First-principles data

crystal & symmetry & system & functional & remark & result & measured \\
\hline
orthorhombic Al1 In1 S3 & Cmc21 & two-dimensional (2D) nanosheet, 1 layer thick & r²SCAN+rVV10 & - & E_vac − E_VBM 7.2 eV & - \\
Cr3Mn3O8 & C2/m & - & r²SCAN+rVV10 & not the ground state & maximum site-projected spin moment 4.131 Bohr magnetons & - \\
FeCoPd2 & I4/mmm & - & DFT (PBEsol) & - & DOS within ~0.4 eV of E_F 0.879 states/eV per atom; spin polarization around the Fermi energy -63.18 %; maximum site-projected spin moment 3.035 Bohr magnetons & - \\
cubic Mn1 Ta2 W1 & Fm-3m & - & HISS & - & computed band gap 0.0 eV & - \\
monoclinic ordered ZnSe0.5Te0.5(010) slab & Cm & d_slab = 10.4 Å & SG4 & doubtful: it includes the strain energy of another functional's geometry & surface energy per unit area 0.3 J m⁻² & - \\
2H-NbSe2 & - & Ge replacing Se (Ge_{Se}), 1 out of 16 & r²SCAN+D3(BJ) & doubtful: the cells may differ in a second way, such as a distortion that only some of them made, so their differences needn't come from the stated change & DOS within ~0.4 eV of E_F 0.572 states/eV per atom & - \\
monoclinic Au1 Br4 I1 K2 & C2/m & - & vdW-DF-cx & doubtful & electron effective mass m* 0.15 m_0 & - \\
orthorhombic Co5 Fe1 Zr6(010) slab & Cmmm & d_slab = 13.3 Å & DFT (PBEsol) & - & surface energy per unit area 1.7 J m⁻² & - \\
rhombohedral Cr2 Hf1 N5 Ti2 & R3m & Sn replacing Ti (Sn_{Ti}) (site 1 of 2), 1 out of 8 & OFR2 & doubtful: it includes the strain energy of another functional's geometry & substitution energy 7.2 eV & - \\
rhombohedral F1 Ga1 S1 & R3m & two-dimensional (2D) nanosheet, 1 layer thick & DFT (r2SCAN) & doubtful & electron affinity 3.3 eV & - \\
TbMn2Si2 & I4/mmm & Mg substituting for Mn, 1 in 10 & PBEsol+DMFT & not the ground state & largest paramagnetic-state d-shell local moment at long times 2.027 Bohr magnetons; maximum equal-time d-shell moment 2.651 Bohr magnetons & - \\
monoclinic K2 Mn3 S4 & P2/c & neutral interstitial H atom (H_{i}), calculated in a cell of 36 atoms & DFT (PBEsol) & not the ground state; doubtful: the moment doesn't fit the electron count, so bands are partly filled on this k-mesh & total magnetic moment per cell 58.51 Bohr magnetons; maximum site-projected spin moment 4.201 Bohr magnetons & - \\
Se1 Sn1 & - & two-dimensional (2D) nanosheet & DFT (PBEsol) & - & electron affinity 3.5 eV & - \\
cubic B1 Ca2 Rh6(111) slab & Fm-3m & d_slab = 9.3 Å & DFT (PBEsol) & - & electron work function 4.0 eV & - \\
hexagonal As1 Mo1(11-20) slab & P-6m2 & d_slab = 6.6 Å & DFT (PBEsol) & - & surface energy per unit area 2.1 J m⁻² & - \\
monoclinic Al2 C1 Fe2 La2 & C2/m & - & DFT (PBEsol) & - & frequency of the lowest Γ-point optical mode (negative values denote imaginary frequencies) 102.4 cm^-1 & - \\
orthorhombic Nb1 O4 V1 & Pmc21 & - & DFT (r2SCAN) & - & maximum site-projected spin moment 1.569 Bohr magnetons & - \\
hexagonal Cu1 Ge1 U1 & P-6m2 & - & hybrid DFT (HSE06) & - & magnetic moment 0.9 μB/atom & - \\
rhombohedral Cl6 K1 Na1 Sn2 & R3 & neutral Sn self-interstitial (Sn_{i}), 30-atom host supercell, chemical potentials taken from the elemental phases & DFT (r2SCAN) & doubtful: it includes the strain energy of another functional's geometry & formation energy E_f 1.6 eV & - \\
monoclinic Hf3 Pt1 S4 Se4 & Cm & neutral S vacancy (V_{S}) (site 1 of 4), 24-atom host supercell, chemical potentials taken from the elemental phases & r²SCAN+rVV10 & doubtful: it includes the strain energy of another functional's geometry & formation energy E_f 2.0 eV & - \\
tetragonal Cs1 Cu1 F3(100) slab & P4/mbm & d_slab = 12.9 Å & DFT (PBEsol) & doubtful & electron work function 5.7 eV & - \\
tetragonal ordered CdSe0.8Te0.2(100) slab & I-4 & d_slab = 4.9 Å & hybrid DFT (HSE06) & - & computed direct band gap 2.522 eV & CdSe0.8Te0.2 (alloy, P63mc): band gap = 1.56 eV (film, optical absorption) \\
orthorhombic Cu1 Mo5 Nb6 & Immm & - & DFT (r2SCAN) & - & unit-cell parameter a 4.517 Å; b-axis lattice constant 6.425 Å; unit cell dimension c 13.61 Å; crystallographic density D_x 9.254 g/cc; avg. NN distance r_NN 2.761 Å; shortest interatomic contact 2.749 Å & - \\
cubic Ba2 Mg1 O6 Se1 & Fm-3m & - & DFT (LDA) & - & electron effective mass m* 0.30 m_0 & - \\